Computed values

At the PBEsol+SOC level, orthorhombic Co3Ni3Pt2 (Pmmm, orthorhombic) (1/1 SL) shows a magnetic moment per atom of 0.99 μB/atom.

According to r²SCAN, Co4ZrTiSi4 (P4/mmm) (1 + 1 superlattice) has a density of 6.254 g/cc, a mean distance to the closest neighbouring atom of 2.338 Å, a lattice parameter along the a axis of 3.677 Å, a lattice constant c of 9.569 Å, an average distance between Zr and its 16 nearest neighbours of 2.947 Å and an average distance between Ti and its 16 nearest neighbours of 2.917 Å.

According to r²SCAN-L, hexagonal CrMoP2 (P-6m2, hexagonal) (2/2 SL) has an E_form of -0.50 eV/atom.

According to GGA-PBEsol, monoclinic ScInTeSe (Pm, monoclinic) (1/1 SL) has a DOS within ~0.4 eV of E_F of 0.470 states/eV per atom.

According to PET-OMAD-S (machine-learned potential), cubic Ir3Sn (Pm-3m, cubic) has a Voigt–Reuss–Hill shear modulus of 110.2 GPa, a modulus of elasticity (Hill average) of 292.7 GPa, a second-order elastic constant C11 of 386.0 GPa, a second-order elastic constant C12 of 234.2 GPa, a second-order elastic constant C44 of 141.4 GPa and a highest Γ-point phonon frequency of the simulation cell of 197.5 cm^-1.

According to r²SCAN, hexagonal LaCo (P63/mmc, hexagonal) (remark: doubtful: it includes the strain energy of another functional's geometry) has an E_form of -0.02 eV/atom.

At the GGA-PBEsol level, hexagonal NbRuCo (P63/mmc, hexagonal) (remark: doubtful: the average over energy may be far from the value at the Fermi level itself, and can even change the other way) shows a DOS within ~0.4 eV of E_F of 0.702 states/eV per atom.

According to LDA, orthorhombic MnFeCo2Si2 (Pmc21, orthorhombic) (1/1 SL) has a DOS within ~0.4 eV of E_F of 0.865 states/eV per atom, a DOS spin polarization near E_F of -24.55 % and a largest local magnetic moment (spin contribution) of 2.599 μB.

At the r²SCAN level, C15 ZrV2 (Fd-3m) shows a mean atomic volume of 16.4 Å^3/atom. Experiment gives it a volume of 17.09 Å³/atom (diffraction).

According to GAM, monoclinic ordered Sc0.5In0.25Al0.25N (Pm, monoclinic) has an elastic Debye temperature θ_D of 526.2 K.

At the r²SCAN level, orthorhombic CsAuHgTeSe (Aem2, orthorhombic) (1/1 SL) shows a reciprocal of the direction-averaged inverse hole effective mass of 0.598 m_0.

According to r²SCAN+rVV10, hexagonal Cs2MnCdBr6 (P-6m2, hexagonal) (2/2 SL) (remark: not the ground state) has a largest local magnetic moment (spin contribution) of 4.591 μB.

According to PET-OMat-S (machine-learned potential), Ir4Co3Ni3 (P4/mmm) (1 + 1 superlattice) has a bulk modulus B_0 of 200 GPa.

According to HLE17, tetragonal zinc selenogallate (ZnGa2Se4) (P-42m, tetragonal) (remark: doubtful) has a reciprocal of the direction-averaged inverse hole effective mass of 0.496 m_0.

According to HISS, monoclinic LaCuHgAu (C2/m, monoclinic) (2/2 SL) has a calculated E_g of 0.00 eV.

At the mBJ level, cubic NaSrHgBi (F-43m, cubic) shows a reciprocal of the direction-averaged inverse hole effective mass of 0.267 m_0.

At the GGA-PBEsol level, BaGaBi (P3m1) (remark: doubtful: the gap is so narrow that the bands may be inverted) shows a reciprocal of the direction-averaged inverse hole effective mass of 0.248 m_0.

According to r²SCAN, cubic Mo6AlPt (Pm-3, cubic) (1/1 SL) has an E_form of -0.20 eV/atom.

According to SevenNet-0 (machine-learned potential), tetragonal CaIrPtGe2 (P4/nmm, tetragonal) has a Voigt–Reuss–Hill shear modulus of 18.75 GPa, a modulus of elasticity (Hill average) of 53.38 GPa, a second-order elastic constant C11 of 124.8 GPa, a second-order elastic constant C12 of 101.3 GPa, a second-order elastic constant C13 of 112.0 GPa and a second-order elastic constant C33 of 177.7 GPa.

According to GGA-PBEsol, FeCoC (P21212) (2 + 2 superlattice) has a magnetic moment per atom of 0.53 μB/atom.

According to OFR2, trigonal Hf2NiCu3Al2 (P3m1, trigonal) has a DOS within ~0.4 eV of E_F of 0.423 states/eV per atom.

According to HSE06, rhombohedral Ta4Nb2Mo3W3 (R-3m, rhombohedral) (1/1 SL) has a DOS within ~0.4 eV of E_F of 0.466 states/eV per atom.

At the LDA level, orthorhombic HfScGa4 (Pmma, orthorhombic) (2/2 SL) (remark: doubtful: it includes the strain energy of another functional's geometry) shows an E_form of -0.50 eV/atom.

At the LDA level, monoclinic Hf3Pt2Ni (P21/m, monoclinic) shows a DOS within ~0.4 eV of E_F of 0.706 states/eV per atom.

According to r²SCAN, orthorhombic Hf2Ti2PdCu (Cmmm, orthorhombic) (1/1 SL) has an average distance between Ti and its 12 nearest neighbours of 2.934 Å.

According to PBEsol+D3(BJ), orthorhombic B2AsP (Pmc21, orthorhombic) has an electron band mass of 0.30 m_0.

At the MACE-MPA-0 (machine-learned potential) level, orthorhombic Pt2Rh2CuAl3 (Pmmm, orthorhombic) (3/3 SL) shows an E_form of -0.84 eV/atom.

According to AM05, tetragonal Rb2CuAuC4 (P4/mmm, tetragonal) (1/1 SL) has an E_form of 0.30 eV/atom.

At the LDA level, hexagonal ordered AlSb0.5As0.5 (P-6m2, hexagonal) (1/1 SL) shows a DOS within ~0.4 eV of E_F of 0.361 states/eV per atom.

At the PET-MAD-S 1.6 (machine-learned potential) level, PtAuIn3 (P2/m) (1 + 1 superlattice) shows a bulk modulus B_0 of 76 GPa.

According to RPA@r²SCAN, orthorhombic Sr2FeCuO4 (Amm2, orthorhombic) (1/1 SL) has an E_form of -2.07 eV/atom.

According to GAM, tetragonal NbGa (I41/amd, tetragonal) has a DOS within ~0.4 eV of E_F of 0.351 states/eV per atom.